Calculated properties

## LaPtSn2 (P21/m)
DFT-r2SCAN results
lattice constant a: 4.693 Å
lattice constant b: 9.527 Å
lattice constant c: 9.198 Å

## Cu2ZnGeSTe3 (Cm), gold substitutional on zinc, on 1 of 4 sublattice sites
DFT-r2SCAN results
lattice constant a: 8.234 Å
lattice constant b: 8.312 Å
lattice constant c: 7.091 Å
mean distance from the doped site to its 4 nearest neighbours: 2.656 Å
change in volume per atom: 0.334 %

## SnGeSSe3 (P3m1), antimony substitutional on tin (next to 3 S and 3 Se), 25% Sb doping
r2SCAN+D3(BJ) results
lattice constant a: 3.673 Å
lattice constant c: 24.35 Å
mean distance from the doped site to its 6 nearest neighbours: 2.681 Å
change in volume per atom: -0.134 %

## LiLa2SbO6 (P21/c)
DFT-r2SCAN results
lattice constant a: 5.625 Å
lattice constant b: 5.734 Å
lattice constant c: 9.744 Å
experimental value: a = 5.62, b = 5.724 Å (powder XRD, on the paper's own axes)

## Hg2NiTeO6 (R-3), aluminum substitutional on mercury, on 1 of 8 sublattice sites
DFT-r2SCAN results
remark: not the ground state
lattice constant a: 5.455 Å
lattice constant c: 13.71 Å
mean distance from the doped site to its 3 nearest neighbours: 1.930 Å
change in volume per atom: -0.540 %

## PdNi3In6 (P3m1)
DFT-r2SCAN results
lattice constant a: 4.426 Å
lattice constant c: 10.73 Å
density: 8.860 g/cm³
mean distance to the nearest neighbour: 2.639 Å
shortest distance between two atoms: 2.587 Å

## Nb2Te3 (P21/m)
DFT-r2SCAN results
lattice constant a: 7.178 Å
lattice constant b: 3.684 Å
lattice constant c: 9.934 Å
density: 7.472 g/cm³
mean distance to the nearest neighbour: 2.762 Å
β of the conventional cell: 105.8 °

## CoNi3Al4 (Pmmm)
DFT-PBEsol results
lattice constant a: 2.824 Å
lattice constant b: 4.053 Å
lattice constant c: 8.119 Å

## molybdenum mononitride (MoN) (P31c), zirconium substitutional on molybdenum (site 1 of 2), on 1 of 16 sublattice sites
DFT-PBEsol results
lattice constant a: 5.705 Å
lattice constant c: 5.643 Å
mean distance from the doped site to its 6 nearest neighbours: 2.222 Å
change in volume per atom: 1.128 %

## MgPb2SnS4 (P-1)
DFT-r2SCAN results
lattice constant a: 4.049 Å
lattice constant b: 7.076 Å
lattice constant c: 7.110 Å

## CsKMgPb (P21/m), rubidium substitutional on cesium, 25% Rb doping
DFT-HSE06 results
lattice constant a: 7.181 Å
lattice constant b: 6.708 Å
lattice constant c: 7.641 Å
mean distance from the doped site to its 15 nearest neighbours: 4.269 Å
change in volume per atom: -1.150 %

## HfSn3S4Se4 (P1), Te substituting for S (site 1 of 3), 1 in 12
r2SCAN+D3(BJ) results
lattice constant a: 6.513 Å
lattice constant b: 7.244 Å
lattice constant c: 7.239 Å
mean distance from the doped site to its 3 nearest neighbours: 2.882 Å
change in volume per atom: 2.093 %

## rock-salt indium arsenide (Fm-3m), germanium substitutional on arsenic, on 1 of 16 sublattice sites
DFT-r2SCAN results
lattice constant a: 5.690 Å
mean distance from the doped site to its 6 nearest neighbours: 2.891 Å
change in volume per atom: 0.312 %

## TaZn2 (P63/mmc), gallium substitutional on zinc (6-fold site), 4.17% Ga doping
DFT-r2SCAN results
lattice constant a: 5.003 Å
lattice constant c: 8.061 Å
mean distance from the doped site to its 6 nearest neighbours: 2.538 Å
change in volume per atom: 0.112 %

## MgCd3Hg3S7 (P1), Sb substituting for Hg (site 1 of 3), 1 in 6
DFT-r2SCAN results
lattice constant a: 4.148 Å
lattice constant b: 9.216 Å
lattice constant c: 10.30 Å
mean distance from the doped site to its 4 nearest neighbours: 2.650 Å
change in volume per atom: 1.326 %

## In2Ga2PAs3 (Pm), nitrogen substitutional on arsenic (site 6 of 6), on 1 of 12 sublattice sites
DFT-r2SCAN results
lattice constant a: 7.091 Å
lattice constant b: 4.065 Å
lattice constant c: 13.49 Å
mean distance from the doped site to its 4 nearest neighbours: 2.188 Å
change in volume per atom: -3.529 %